Q: What does DD-PBE0 give for K3H2F [Immm]?
A: The calculated E_g (direct) is 7.239 eV.

Task: estimate the r²SCAN+D3(BJ)-ATM result for In3GaSe2S2 [R3m] (under biaxial strain of +2% in the (0001) plane).
Answer: calculated E_g (direct) 0.728 eV

Task: estimate the r²SCAN result for Sr3PbSe4 [P4/mmm] (under biaxial strain of +1% in the (001) plane).
Answer: calculated E_g (direct) 1.672 eV

Measurements on SrHfO3 (Pnma) find a band gap of 6.1 eV (film, spectroscopic ellipsometry).
Q: What does vdW-DF-cx give for cubic SrHfO3 (10 GPa)?
A: The calculated E_g (direct) is 3.998 eV.

Task: estimate the PBEsol result for CaMgS2 [R-3m].
Answer: calculated E_g (direct) 3.599 eV

As measured, Ge0.75Sn0.25S (Pnma) has a smallest direct gap of 1.43 eV (nanostructure, diffuse reflectance).
Task: estimate the r²SCAN result for SnGe3S4 [Pm].
Answer: calculated E_g (direct) 1.407 eV

Measurements on unstrained MgSiO3 (enstatite, Pbca) find a band gap of 8.8 eV (300 K, normal-incidence specular reflectance).
Task: estimate the HSE06 result for MgSiO3 post-perovskite (uniaxial [010] strain of -2%).
Answer: calculated E_g (direct) 7.187 eV

Q: What does DD-r²SCANH+SOC give for KNaCdS2 [I-4m2]?
A: The calculated E_g (direct) is 3.338 eV.

Q: What does PBEsol give for V2RuNiSn2 [I-42d] (on the lattice of Ta2RuNiSn2)?
A: The calculated E_g (direct) is 0.254 eV.

Q: What does RS-DDH give for SrZn2O3 [Immm] (under biaxial strain of -3% in the (001) plane)?
A: The calculated E_g (direct) is 4.134 eV.

Q: What does HSE06 give for Al4PAs3 [R3m] (+1% biaxial strain in the (0001) plane)?
A: The calculated E_g (direct) is 2.736 eV.

Task: estimate the HSE06+D3(BJ) result for CdHg3O4 [Pm] (under biaxial strain of -1% in the (010) plane).
Answer: calculated E_g (direct) 2.262 eV, energy relative to the unstrained structure 1.662 meV/atom and average of the two in-plane principal stresses (tension taken as positive) -1.803 GPa

In experiments on unstrained Si (Cmcm), the smallest direct gap is 1.39 eV (powder, optical absorption edge).
Q: What does r²SCAN give for open-framework Si (Si24) [Cmcm] (shear strain of +3.38% between the [010] and [001] directions)?
A: The calculated E_g (direct) is 0.774 eV.

Task: estimate the HSE06 result for Cs2SCl4IBr [I4mm].
Answer: calculated E_g (direct) 2.653 eV

Task: estimate the TPSSh result for KTlS2 [P-6m2].
Answer: calculated E_g (direct) 2.548 eV

Task: estimate the B3PW91 result for LaTeF [P4/nmm].
Answer: calculated E_g (direct) 1.751 eV

Task: estimate the revPBE0+SOC result for WMo3Se4Te4 [P3m1] (shear strain of +2.25% between the [1-100] and [11-20] directions).
Answer: calculated E_g (direct) 1.139 eV

Q: What does r²SCAN give for ScAl2B2N5 [Imm2] (at the lattice parameters of GaAl2B2N5)?
A: The calculated E_g (direct) is 2.442 eV.

Task: estimate the PBEsol result for Ca4As2BrI [R-3m].
Answer: calculated E_g (direct) 1.671 eV

Task: estimate the M08-HX result for InGa2AlP4 [R3m].
Answer: calculated E_g (direct) 4.429 eV

Q: What does HSE06 give for CsLuO2 [P63/mmc]?
A: The calculated E_g (direct) is 4.435 eV.

Task: estimate the evGW0@r²SCAN result for MgSc2GeO6 [R3].
Answer: calculated E_g (direct) 7.216 eV

Task: estimate the HSE06 result for HfZrRh2As2 [R3m] (at the lattice parameters of HfZrRh2Sb2).
Answer: calculated E_g (direct) 0.671 eV

Task: estimate the PBEsol+SOC result for FrCdCl3 [Pm-3m].
Answer: calculated E_g (direct) 1.847 eV

Task: estimate the HSE06 result for Ga4NPAs2 [I-4].
Answer: calculated E_g (direct) 1.257 eV

Q: What does evGW0@PBEsol give for GeTiO4 [Cc] (under biaxial strain of -1% in the (100) plane)?
A: The calculated E_g (direct) is 7.328 eV.

Task: estimate the HSE06 result for Au2HgSnS3Te [Cm] (remark: doubtful).
Answer: calculated E_g (direct) 0.749 eV

Task: estimate the HSE06 result for LiCu2VSe4 [P-42m].
Answer: calculated E_g (direct) 1.794 eV

Q: What does HSE06 give for In2Ga2AsSb3 [Pmm2]?
A: The calculated E_g (direct) is 0.211 eV.

Experimentally, unstrained InTe (tetragonal TlSe-type, I4/mcm) has a band gap of 0.4 eV (77 K, scanning tunnelling spectroscopy).
Q: What does r²SCAN+D3(BJ) give for InTe [R3m] (-3% biaxial strain in the (0001) plane)?
A: The calculated E_g (direct) is 1.392 eV.

Q: What does HSE06+D3(BJ) give for BiS2 [P-1]?
A: The calculated E_g (direct) is 1.922 eV.

Q: What does LDA give for RbK5P2 [P3m1] (under biaxial strain of -0.75% in the (0001) plane)?
A: The calculated E_g (direct) is 0.388 eV.